{"compound": "CsFO3W", "space_group": "Pmn21", "method": "r2SCAN meta-GGA", "net magnetic moment [μB/atom]": 0.00}
{"compound": "PdOsAs2Se2", "space_group": "P21", "method": "r2SCAN+rVV10", "static dielectric constant": 37.1}
{"compound": "CsP5", "space_group": "Imm2", "method": "r2SCAN with independent particles and HSE06's gap", "electronic permittivity by independent particles": 4.87, "spread of the onset of absorption between polarisations [eV]": 0.18, "limiting solar efficiency of a film 500 nm thick [%]": 5.8, "absorption coefficient at 589 nm [per μm]": 0.00}
{"compound": "Ba2GaGe3F2", "space_group": "P-4m2", "method": "GGA-PBEsol", "volume [Å³/atom]": 21.6}
{"compound": "LiNaPdSe2", "space_group": "Cmc21", "method": "r2SCAN meta-GGA", "static dielectric constant": 13.5}
{"compound": "Ag2MgTe2", "space_group": "P-3m1", "method": "HSE06 hybrid DFT", "computed band gap [eV]": 1.31}
{"compound": "ordered Zr0.5Ti0.5Te2", "space_group": "P2/m", "method": "r2SCAN+rVV10", "density [g/cm³]": 6.18, "energy above competing phases [meV/atom]": 15, "cohesive energy [eV/atom]": 4.41, "states at Fermi level [per eV per atom]": 0.33}
{"compound": "In4TeSe5", "space_group": "P1", "method": "r2SCAN+rVV10", "mean electron effective mass [m_e]": 0.16}
{"compound": "trigonal F6Li2Zr", "method": "HSE06 hybrid DFT", "static dielectric constant": 10.0}
{"compound": "FeLaO4", "space_group": "I41/amd", "method": "r2SCAN+U", "remark": "the magnetic order is undecided", "largest atomic moment [μB]": 2.38, "magnetisation [T]": 0.39, "lead of parallel spins over the best other order [meV per magnetic atom]": 0.0}
{"compound": "beta-Li3O4Ta", "method": "r2SCAN+rVV10", "computed Kane energy of the transition across the least direct gap [eV]": 0.01}
{"compound": "Cl3NaSn", "space_group": "Pnma", "method": "r2SCAN+rVV10", "remark": "without LO-TO splitting", "highest zone-center phonon frequency [cm-1]": 267}
{"compound": "Br6Cs2HgPb", "space_group": "Fm-3m", "method": "r2SCAN+rVV10", "formation energy [eV/atom]": -1.32}
{"compound": "Lu2Ni2Pb", "space_group": "Cmmm", "method": "r2SCAN+rVV10", "formation energy [eV/atom]": -0.53}
{"compound": "WSb2O7", "space_group": "Pc", "method": "r2SCAN meta-GGA", "density [g/cm³]": 7.04, "energy above competing phases [meV/atom]": 39, "cohesive energy [eV/atom]": 5.08}
{"compound": "TaON", "space_group": "I41md", "method": "HSE06 hybrid DFT", "computed band gap [eV]": 2.64, "experimental value": "TaON (P21/c): band gap 2.25 eV (powder, optical)"}
{"compound": "GaO6SbSr2", "space_group": "I4/m", "method": "r2SCAN meta-GGA", "Fröhlich coupling α of the electrons": 1.57, "binding of the electrons' large polaron [meV]": 103.2, "electronic permittivity behind the polarons": 3.99, "static permittivity behind the polarons": 17.5, "mean energy of the longitudinal polar phonons [meV]": 64}
{"compound": "Nb13Pt3", "space_group": "Fm-3", "method": "r2SCAN meta-GGA", "net magnetic moment [μB/atom]": 0.00}
{"compound": "Pd3Al2", "space_group": "I4/mmm", "method": "vdW-DF-cx", "formation energy [eV/atom]": -0.84}
{"compound": "β-V2O5", "space_group": "P21/m", "method": "r2SCAN, of the electrons alone, at long wavelengths", "refractive index": 2.414, "birefringence": 0.660, "experimental value": "V2O5 (Pmmn): refractive index 2.42"}
{"compound": "HgO3V", "space_group": "P-1", "method": "r2SCAN+rVV10, averaged at 300 K", "mean hole mass [mₑ]": 1.13}
{"compound": "BiIn3Na", "space_group": "Cm", "method": "r2SCAN+rVV10", "formation energy [eV/atom]": -0.10}
{"compound": "N3PTi", "space_group": "Amm2", "system": "without spin polarization", "method": "r2SCAN meta-GGA", "density [g/cm³]": 3.15, "cohesive energy [eV/atom]": 5.46}
{"compound": "Be2Pt2Th", "space_group": "I4/mmm", "method": "r2SCAN meta-GGA", "density [g/cm³]": 13.32, "energy above competing phases [meV/atom]": 88, "cohesive energy [eV/atom]": 5.84, "states at Fermi level [per eV per atom]": 0.55}